{"compound": "hexagonal CuNbB", "space_group": "P-62m", "method": "MACE-MPA-0 (machine-learned potential)", "remark": "without LO-TO splitting", "ω_max(Γ) [cm-1]": 419}
{"compound": "tetragonal Pt2IrNb3", "space_group": "P4/mmm", "method": "DFT (PBEsol)", "elastic modulus C33 [GPa]": 468.5, "elastic modulus C44 [GPa]": 159.1, "direction-averaged Drude plasma frequency [eV]": 6.368, "intraband plasma frequency ω_p (E ∥ ab) [eV]": 6.962, "Drude plasma energy ħω_p along the c axis [eV]": 4.972, "(ρλ)_avg over directions [10⁻¹⁶ Ω m²]": 8.006}
{"compound": "monoclinic wolframite-type cupric tungstate", "method": "DFT-LDA", "remark": "not the ground state", "average DOS within approximately ±0.4 eV of the Fermi level [states/eV per atom]": 0.418, "spin polarisation near the Fermi level [%]": -25.18, "largest atomic spin magnetic moment [μB]": 0.463, "experiment": "CuWO4 (triclinic cuproscheelite, P-1): ordered moment = 0.67 μB (for Cu)"}
{"compound": "tetragonal Hg3La2Sr", "space_group": "P4/mmm", "system": "+3% shear deformation between [100] and [001]", "method": "PBEsol+D3(BJ)", "calculated bandgap energy [eV]": 0.0}
{"compound": "orthorhombic AlGaNP", "space_group": "Pmc21", "method": "PET-MAD-S 1.6 (machine-learned potential)", "formation energy per atom [eV per atom]": -0.7}
{"compound": "MgCdSe2", "space_group": "P-4m2", "system": "-1.2% biaxial strain in the (001) plane", "method": "r2SCAN meta-GGA", "strain energy [meV per atom]": 1.213, "average in-plane normal stress (+ tensile, − compressive) [GPa]": -0.554}
{"compound": "cubic PdCu4La", "space_group": "F-43m", "method": "TM", "average DOS within approximately ±0.2 eV of the Fermi level [states/eV per atom]": 0.550}
{"compound": "orthorhombic Ir3Ru", "space_group": "Cmmm", "method": "r2SCAN meta-GGA", "intrinsic resistivity at 300 K [micro-ohm cm]": 6}
{"compound": "cubic BiInNb6", "space_group": "Pm-3", "method": "MACE-MPA-0 (machine-learned potential)", "remark": "without LO-TO splitting", "ω_max(Γ) [cm-1]": 187}
{"compound": "trigonal CuV2CS2", "space_group": "P3m1", "method": "DFT (PBEsol)", "remark": "doubtful", "phonon resistivity ρ_ph perpendicular to c at T = 300 K [micro-ohm cm]": 82.35, "c-axis ρ_e-ph at 300 K [micro-ohm cm]": 276.6, "λ_ep": 0.924, "electron mean free path at 300 K [nm]": 1.528}
{"compound": "MgBe4SSe4", "space_group": "I-4m2", "method": "r2SCAN meta-GGA", "remark": "without LO-TO splitting", "ω_max(Γ) [cm-1]": 594}
{"compound": "rhombohedral boron monoselenide", "space_group": "R-3m", "system": "+1.6% biaxial strain parallel to (0001), zero out-of-plane strain", "method": "DD-r²SCANH", "remark": "doubtful: a control may not isolate what it is meant to, or may not be quite as described", "calculated bandgap energy [eV]": 2.7}
{"compound": "cubic AlCo3", "space_group": "Fm-3m", "method": "MVS", "magnetic moment [μB/atom]": 1.2}
{"compound": "tetragonal Fe2V", "space_group": "I4/mmm", "method": "TM", "remark": "doubtful", "volume [Å3/atom]": 12}
{"compound": "LaBiAl2O6", "space_group": "I4mm", "method": "r2SCAN meta-GGA", "remark": "doubtful", "hole eff. mass (directional harmonic avg.) [m_0]": 1.128}
{"compound": "WGe2", "space_group": "P6222", "method": "SevenNet-0 (machine-learned potential)", "maximum zone-centre phonon frequency ω_max of the modelled cell [cm-1]": 207.7}
{"compound": "hexagonal titanium(II) selenide", "space_group": "P63/mmc", "method": "DFT (PBEsol)", "a-axis lattice constant [Å]": 3.357, "unit-cell edge length c [Å]": 6.755, "crystallographic density D_x [g/cm^3]": 6.389, "⟨d_NN⟩ [Å]": 2.571, "mean interatomic distance between titanium and its 6 nearest neighbouring atoms [Å]": 2.571, "experiment": "a = 3.566, c = 6.232 Å (NiAs type)"}
{"compound": "monoclinic Al2NaS3I", "space_group": "Cm", "method": "DFT-LDA", "remark": "doubtful: it includes the strain energy of another functional's geometry", "formation energy per atom [eV per atom]": -1.2}
{"compound": "chalcopyrite CGSe", "space_group": "I-42d", "system": "(110)-plane biaxial strain: +0.75%", "method": "TM", "calculated direct gap E_g,dir [eV]": 0.366, "experiment": "unstrained CuGaSe2 (chalcopyrite, I-42d): band gap = 1.68 eV (300 K)"}
{"compound": "monoclinic Bi4Se4Br3Cl", "space_group": "Cm", "method": "r²SCAN+D3(BJ)", "volume [Å3/atom]": 31}
{"compound": "monoclinic CdHgSe2", "space_group": "Cm", "system": "external pressure of 4 GPa", "method": "mBJ", "calculated direct gap E_g,dir [eV]": 1.002}
{"compound": "Ni3Si", "space_group": "Pm-3m", "system": "+6.75% shear strain between [110] and [001]", "method": "BEEF-vdW", "average DOS within approximately ±0.2 eV of the Fermi level [states/eV per atom]": 0.593, "average v_F [10⁵ m/s]": 1.479, "strain energy [meV per atom]": 20.02, "shear stress τ [GPa]": 8.731}
{"compound": "BaSrW2O8", "space_group": "I-4", "method": "DFT (PBEsol)", "calculated bandgap energy [eV]": 4.5}
{"compound": "hexagonal Zr3Lu", "space_group": "P-6m2", "method": "DFT (PBEsol)", "intrinsic resistivity at 300 K [micro-ohm cm]": 70}